{"compound": "C4H8CuF2N2O2", "space_group": "P21/c", "method": "r2SCAN+rVV10", "largest phonon frequency in the Brillouin zone [cm⁻¹]": 3357, "frequency of the uppermost LO branch as q → 0 [cm⁻¹]": 3357, "first moment of the normalized phonon density of states [cm⁻¹]": 1045, "Debye temp. (from avg. phonon frequency) [K]": 2005, "largest gap in the phonon spectrum [cm⁻¹]": 1396, "ZPVE [meV per atom]": 194.3}
{"compound": "ZnGa2Te2Se2", "space_group": "C2", "method": "r2SCAN+rVV10", "remark": "without LO-TO splitting", "highest optical phonon frequency at Γ [cm⁻¹]": 238}
{"compound": "6H-CdI2", "space_group": "P-3m1", "system": "hole transport", "method": "r2SCAN + SOC", "Seebeck coefficient (1e+18 cm⁻³ doping, 900 K) [uV/K]": 775, "Seebeck coefficient (1e+19 cm⁻³ doping, 900 K) [uV/K]": 577, "Seebeck coefficient (1e+20 cm⁻³ doping, 900 K) [uV/K]": 381, "Seebeck coefficient (1e+21 cm⁻³ doping, 900 K) [uV/K]": 198}
{"compound": "γ-Li2BeSiO4", "system": "300 K", "method": "r²SCAN", "median mean free path of heat-carrying phonons [nm]": 80, "median group velocity of heat-carrying phonons [km/s]": 5.0, "median relaxation time τ of the heat carriers [ps]": 13}
{"compound": "BeSiAsP", "space_group": "Cc", "system": "hole transport", "method": "r2SCAN + SOC", "maximum power factor per unit relaxation time (PF/τ) for Seebeck magnitudes ≥ 100 μV/K at 300 K [×10¹⁰ W/(m K² s)]": 12}
{"compound": "MgVO(AsO4)", "space_group": "P212121", "method": "r²SCAN", "single-axis rms displacement u_rms (Mg, 0 K) [Å]": 0.060, "single-axis rms displacement u_rms (V, 0 K) [Å]": 0.040, "single-axis rms displacement u_rms (As, 0 K) [Å]": 0.037, "single-axis rms displacement u_rms (O, 0 K) [Å]": 0.060}
{"compound": "MnH2P2O7", "space_group": "C2/c", "system": "600 K", "method": "r2SCAN+U", "frequency below which phonons contribute 50% of κL in 100 nm grains [cm⁻¹]": 65, "frequency below which phonons contribute 90% of κL in 100 nm grains [cm⁻¹]": 275}
{"compound": "TeS", "space_group": "P1", "method": "r2SCAN+rVV10 and r2SCAN", "remark": "signs depend on the cell's orientation", "piezoelectric stress coefficient e31 [C/m²]": 0.14, "piezoelectric stress coefficient e32 [C/m²]": -0.11, "piezoelectric stress coefficient e33 [C/m²]": -0.01, "piezoelectric stress coefficient e34 [C/m²]": 0.19, "piezoelectric stress coefficient e35 [C/m²]": -0.35, "piezoelectric stress coefficient e36 [C/m²]": -0.11}
{"compound": "SrCuTaS4", "space_group": "P21/m", "system": "hole transport", "method": "HSE06 + SOC", "Seebeck coefficient (1e+18 cm⁻³ doping, 900 K) [uV/K]": 808, "Seebeck coefficient (1e+19 cm⁻³ doping, 900 K) [uV/K]": 609, "Seebeck coefficient (1e+20 cm⁻³ doping, 900 K) [uV/K]": 412, "Seebeck coefficient (1e+21 cm⁻³ doping, 900 K) [uV/K]": 219}
{"compound": "Al2GeO", "space_group": "I-42d", "method": "r2SCAN + SOC", "remark": "The undoped crystal's own electrons and holes change the coefficient by 10 μV/K or more up to 10²⁰ per cm³ at 300 K, up to 10²¹ at 600 K and up to 10²¹ at 900 K, and the second set's often at heavier doping and lower temperature too. Those values hang on the overlap, and on giving electrons and holes the same relaxation time. r2SCAN can close a real gap. HSE06 gives these bands no gap", "intrinsic σ/τ at 300 K [×10¹⁸ per Ω m s]": 39, "intrinsic σ/τ at 600 K [×10¹⁸ per Ω m s]": 42, "intrinsic σ/τ at 900 K [×10¹⁸ per Ω m s]": 45}
{"compound": "CaFeN3", "space_group": "Cmcm", "method": "r²SCAN", "remark": "has imaginary modes", "phonon ω_min (imaginary modes negative) [cm⁻¹]": -165}
{"compound": "alpha-OsP4", "system": "300 K", "method": "r²SCAN", "median mean free path of heat-carrying phonons [nm]": 170, "median group velocity of heat-carrying phonons [km/s]": 3.9, "median relaxation time τ of the heat carriers [ps]": 38}
{"compound": "C6H10N4O8S2Zn", "space_group": "P-1", "measured": "volume 10.07 Å³/atom (298 K, diffraction)", "method": "r2SCAN+rVV10", "volume [Å³/atom]": 9.7}
{"compound": "MgZn2SeO6", "space_group": "C2/c", "method": "r²SCAN", "position of the strongest infrared absorption band [cm⁻¹]": 464, "IIR of the strongest band [km/mol]": 1115, "total infrared absorption intensity [km/mol]": 6116, "maximum polar LO phonon wavenumber [cm⁻¹]": 767}
{"compound": "GaTi4N3", "space_group": "P63/mmc", "method": "r²SCAN", "first moment of the normalized phonon density of states [cm⁻¹]": 369, "Debye temp. (from avg. phonon frequency) [K]": 708, "largest gap in the phonon spectrum [cm⁻¹]": 93, "ZPVE [meV per atom]": 68.6, "isochoric specific heat capacity (298 K) [kJ/(kg K)]": 0.498}
{"compound": "AcFeSbO6", "space_group": "P-31c", "method": "r2SCAN+U", "remark": "has imaginary modes", "phonon ω_min (imaginary modes negative) [cm⁻¹]": -34, "largest phonon frequency in the Brillouin zone [cm⁻¹]": 700, "frequency of the uppermost LO branch as q → 0 [cm⁻¹]": 693}